Computed values

Compound  Space group  Functional  Atomic volume [Å³ per atom]  measured
U2N2S  P-3m1  DFT-r2SCAN  17.0  -
iron(II) oxide (FeO)  I4/mmm  r2SCAN+U  10.4  FeO (R-3m): volume = 10.07 Å³/atom (8 K, diffraction)
Fe<sub>3</sub>Ir<sub>8</sub>  C2/m  r2SCAN+rVV10  13.6  -
rhombohedral WMnCa₂O₆  R3  DFT-HSE06  12.4  -
Ti<sub>6</sub>Ga<sub>2</sub>N  P-3m1  DFT-r2SCAN  14.8  -
β-magnesium orthosilicate  -  DFT-r2SCAN  9.6  volume = 9.63 Å³/atom (diffraction)
SrNiF<sub>4</sub>  Cmc2<sub>1</sub>  r2SCAN+U  13.4  -
Cu<sub>2</sub>MoSe<sub>4</sub>  I-42m  DFT-r2SCAN  24.5  -
HoVB<sub>4</sub>  Pbam  DFT-r2SCAN  9.9  -
In<sub>2</sub>VTe<sub>4</sub>  P-3m1  r2SCAN+rVV10  33.0  -
defect chalcopyrite mercury gallium telluride  -  r2SCAN+rVV10  31.8  -
Tl<sub>4</sub>Ni<sub>7</sub>(PO<sub>4</sub>)<sub>6</sub>  Cm  r2SCAN+U  12.2  volume = 12.13 Å³/atom (diffraction)
Rb2Mn3O4  C2/c  r2SCAN+U  16.5  -
Li2SO4·H2O  P21  DFT-r2SCAN  10.2  volume = 10.33 Å³/atom (diffraction)
Hg<sub>2</sub>SnSe<sub>4</sub>  I-4  r2SCAN+rVV10  28.1  volume = 27.55 Å³/atom (diffraction)
CaBeO<sub>2</sub>  I-42d  DFT-r2SCAN  10.1  -